First-principles data

With HSE, we obtain for the (100) face of WRh₃ [Pmmn] (10.8 Å thin film) a computed band gap Eg of 0.00 eV.

With HSE, we obtain for MgCdZnTe₃ [Cm] a computed band gap Eg of 2.21 eV.

Calculations on Zn3Pd5 [Cmmm] with BEEF-vdW yield a computed band gap Eg of 0.00 eV.

With DFT-LDA, we obtain for NiAuSn₄ [P4/mmm] a computed band gap Eg of 0.00 eV.

With GGA-PBEsol, we obtain for the (10-10) surface of ScMnGe [P-62m] (22.6 Å film) a computed band gap Eg of 0.00 eV.

With HSE12s, we obtain for GeSiCSn [Pmm2] a computed band gap Eg of 0.00 eV.

Calculations on the (11-20) face of MgCuAs [P3m1] (6.2 Å thin film) with HSE yield a computed band gap Eg of 0.67 eV.

Calculations on a (100) film of CaSn₄Se₆ (approximately 9 Å thick, indexed in the ordered unit cell, with S on the outermost Se sites) with HSEsol yield a computed band gap Eg of 0.00 eV.

With r²SCAN, we obtain for Au2SnSb2 [R-3m] a computed band gap Eg of 0.00 eV.

With HSE, we obtain for the (110) face of MnFe₄Al₃ [P4/mmm] (6.0 Å thin film) a computed band gap Eg of 0.00 eV.

Calculations on a (010) film of Ta₃Mo₂Rh (approximately 13 Å thick, {110} in cubic notation, with chromium replacing the outermost molybdenum) with HSE yield a computed band gap Eg of 0.00 eV.

Calculations on Ag₇AuAl₂Sb [Cm] with HSE12s yield a computed band gap Eg of 0.00 eV.

In experiments on SnO2 (P42/mnm), the band gap is 3.5 eV (rutile). Calculations on cassiterite (SnO₂) with evGW0@PBEsol yield a computed band gap Eg of 2.88 eV.

With r²SCAN, we obtain for Mg3PdAl3Ge2 [P-62m] a computed band gap Eg of 0.00 eV.

With PBEsol+DMFT, we obtain for Co2Cu3Al2 [R3m] a computed band gap Eg of 0.00 eV.

As measured, Ag2GeTe3 (phase not stated) has a band gap of 0.25 eV (existence of the compound disputed). Calculations on Ag₂GeTe₃ [Imm2] with HSE12s+SOC yield a computed band gap Eg of 0.00 eV.

With r²SCAN, we obtain for YAg₈ [I4/mmm] a computed band gap Eg of 0.00 eV.

Experimentally, bulk V (Im-3m) has a band gap of 0 eV (a metal, no gap). With HSE12, we obtain for the (111) surface of V [Im-3m] (3.4 Å film) a computed band gap Eg of 0.00 eV.

With HSE, we obtain for beta-RbCrCl₃ (remark: not the ground state; doubtful: the cells may differ in a second way, such as a distortion that only some of them made, so their differences needn't come from the stated change) a computed band gap Eg of 3.02 eV.

Calculations on Ca₂YZn₃ [P4/mmm] with GGA-PBEsol yield a computed band gap Eg of 0.00 eV.

Calculations on a (001) film of NbRhPt₃ (approximately 8 Å in thickness, {110}-oriented in the parent tetragonal frame, titanium in place of the outermost niobium) with HSE yield a computed band gap Eg of 0.00 eV.

Calculations on a (100) film of YRh₂B₂C (~8 Å thick, outermost Rh replaced by Ir) with HSE yield a computed band gap Eg of 0.00 eV.

Experiment gives BaH2TeO2F4 (Pmn21) an optical gap of 5.9 eV. With HISS, we obtain for BaH₂TeO₂F₄ [Pmn2₁] a computed band gap Eg of 7.19 eV.

Calculations on the (11-20) face of Nb₄V₂Mo₃ [P-3m1] (9.0 Å thin film) with r²SCAN yield a computed band gap Eg of 0.00 eV.

Calculations on La₄Ag₃Sn [I4/mmm] with HSE yield a computed band gap Eg of 0.00 eV.

With r2SCAN+SOC, we obtain for SrLa₅Au₆ [Cmmm] a computed band gap Eg of 0.00 eV.

Calculations on Ti₂NiPtGe₂ [P-4m2] with DFT-LDA yield a computed band gap Eg of 0.33 eV.

Calculations on the (010) face of Sr₂CaAu [Pnma] (10.3 Å thin film) with GGA-PBEsol yield a computed band gap Eg of 0.00 eV.

With HSE, we obtain for GdAgSi [P-62m] a computed band gap Eg of 0.00 eV.

With MGGAC, we obtain for ordered LaP₀.₂₅Sb₀.₂₅As₀.₅ [Cmmm] (remark: doubtful: so small a gap may close between the k-points) a computed band gap Eg of 0.06 eV.

With r²SCAN, we obtain for the (110) face of MnRh₂Ga [Fm-3m] (6.3 Å thin film) a computed band gap Eg of 0.00 eV.

Calculations on the (11-20) face of YAlCO [P6₃mc] (8.6 Å thin film) with HSE yield a computed band gap Eg of 2.02 eV.